Formula & Space group & System & experimental value & Method & Volume [Å³ per atom] \\
\hline
KBaPrWO6 & F-43m & - & - & r2SCAN & 15.7 \\
NaCu$_{5}$Br$_{12}$ & No. 2 & - & - & r²SCAN+rVV10 & 25.7 \\
WCr$_{11}$Si$_{24}$ & No. 22 & - & - & r2SCAN & 11.8 \\
Ta3Ge & P42/n & - & - & r²SCAN+rVV10 & 17.1 \\
LiWCl$_{6}$ & No. 146 & - & volume = 24.23 Å³/atom (293 K, diffraction) & r2SCAN & 25.0 \\
TlZnPO$_{4}$ & No. 4 & - & - & HSE06 & 15.6 \\
L12 NbCo3 & Pm-3m & no spin & - & r2SCAN & 11.7 \\
Ca$_{15}$Cu$_{16}$MgO$_{32}$ & No. 139 & - & - & r²SCAN+U & 11.6 \\
Re$_{3}$Pd & No. 221 & - & - & r2SCAN & 14.6 \\
ScPtSi & No. 62 & - & - & r2SCAN & 16.6 \\
Hf$_{6}$AlN & No. 148 & - & - & r2SCAN & 19.1 \\
CaRh$_{6}$Si$_{3}$As & No. 187 & - & - & r2SCAN & 14.7 \\
BiInO2 & P63/mmc & - & - & r²SCAN+rVV10 & 16.6 \\
SrH(OH) & No. 11 & - & - & HSE06 & 14.3 \\
YSb$_{3}$Se$_{6}$ & No. 11 & - & - & r²SCAN+rVV10 & 27.7 \\
La2ZnO4 & Pnma & - & - & r²SCANh & 17.2 \\